Calculated properties

Q: What does GGA-PBEsol give for Cd<sub>5</sub>STe<sub>4</sub> (space group R3m, #160)?
A: The volume is 32 Å³ per atom.

Q: What does r²SCAN+D4 give for Ga<sub>2</sub>In<sub>2</sub>SSe<sub>3</sub> (space group Pm, #6) (-1% biaxial strain in the (001) plane)?
A: The volume is 26 Å³ per atom.

Task: estimate the HSE result for In<sub>5</sub>Au<sub>2</sub>Sr (space group C2/m, #12).
Answer: volume 25 Å³ per atom

Task: estimate the GGA-PBEsol result for tetragonal molybdenum digermanide (+0.8% uniaxial strain along [001]).
Answer: volume 15 Å³ per atom
In the lab, unstrained MoGe2 (Pnma) shows a volume of 15.65 Å³/atom (diffraction).

Task: estimate the PET-OMAD-S (machine-learned potential) result for PbSn<sub>3</sub>Te<sub>4</sub> (space group Pm-3m, #221).
Answer: volume 32 Å³ per atom

Q: What does PET-OMat-S (machine-learned potential) give for MgCdGe2Bi4 (space group I-4)?
A: The volume is 36 Å³ per atom.

Task: estimate the r²SCAN result for Zn<sub>3</sub>Pb<sub>2</sub>Se<sub>4</sub>Te (space group R3m, #160).
Answer: volume 29 Å³ per atom

Q: What does LDA give for AlSeH (space group P1, #1) (remark: doubtful: the cell isn't fully relaxed)?
A: The volume is 20 Å³ per atom.